DFT-PBEsol predicts that Au1 In1 Ni2 Sb1 (P3m1) has an E_form of -0.19 eV/atom.
DFT (r2SCAN) gives Au1 Ca1 Ga1 Zn2 (I4mm) an E_form of -0.47 eV/atom.
HSEsol+SOC predicts that Hf3N4 (Pnma) has a computed direct gap Eg,dir of 1.871 eV. In the lab, Hf3N4 (I-43d) shows a band gap of 1.8 eV (at an unstated temperature, by x-ray absorption and emission).
DFT-PBEsol gives O3 Pd1 Sr1 (P63/mmc) (with the lattice vectors of BaPdO3) a hole effective mass (harmonic mean over directions) of 2.204 m_0.
CHGNet 0.3.0 (machine-learned potential) predicts that ordered Ge0.75Si0.25 (P21/m) has a lowest optical-branch frequency at the BZ center (negative for an imaginary mode) of 26.67 cm^-1.
DFT-PBEsol gives Hg1 Ti2 Zr2 (Cmmm) an E_form of -0.08 eV/atom.
sX-LDA gives Ge1 O3 Zr1 (P4mm) a computed E_gap of 2.10 eV.
DFT-PBEsol gives TaWRhNi5 (Amm2) an E_form of -0.27 eV/atom.
AM05 gives ordered MgSe0.5S0.5 (Pmc21) (remark: doubtful) a hole effective mass (harmonic mean over directions) of 0.684 m_0.
PET-OMat-S (machine-learned potential) predicts that Al1 As6 Ga3 In2 (C2) (C2 chemical order, 36% hetero-pairs) has an E_form of -0.31 eV/atom.
DFT (LDA) gives HgCN2 (P21/c) a hole effective mass (harmonic mean over directions) of 1.152 m_0.
DFT (r2SCAN) gives Mn2Co3Si (P63/mmc) a mean atomic volume of 12.1 Å³ per atom.
SG4 gives Br6 Ir1 Zn1 (P-3) (remark: doubtful: it includes the strain energy of another functional's geometry) an E_form of -0.44 eV/atom.
DFT (r2SCAN) predicts that ordered Mg0.25Hg0.5Zn0.25Te (P-4m2) (-0.5% uniaxial strain parallel to [001]) has an electron effective mass m* of 0.07 m_0.
vdW-DF3-opt2 predicts that Bi1 Sc1 Zr1 (P4/nmm) has a near-Fermi-level density of states (DOS, window half-width ≈ 0.2 eV) of 0.940 states/eV per atom.
PET-OMAD-S (machine-learned potential) gives InGa4Al2Sb7 (R3m) (-4.5% biaxial strain in the (0001) plane) a mean atomic volume of 27.7 Å³ per atom.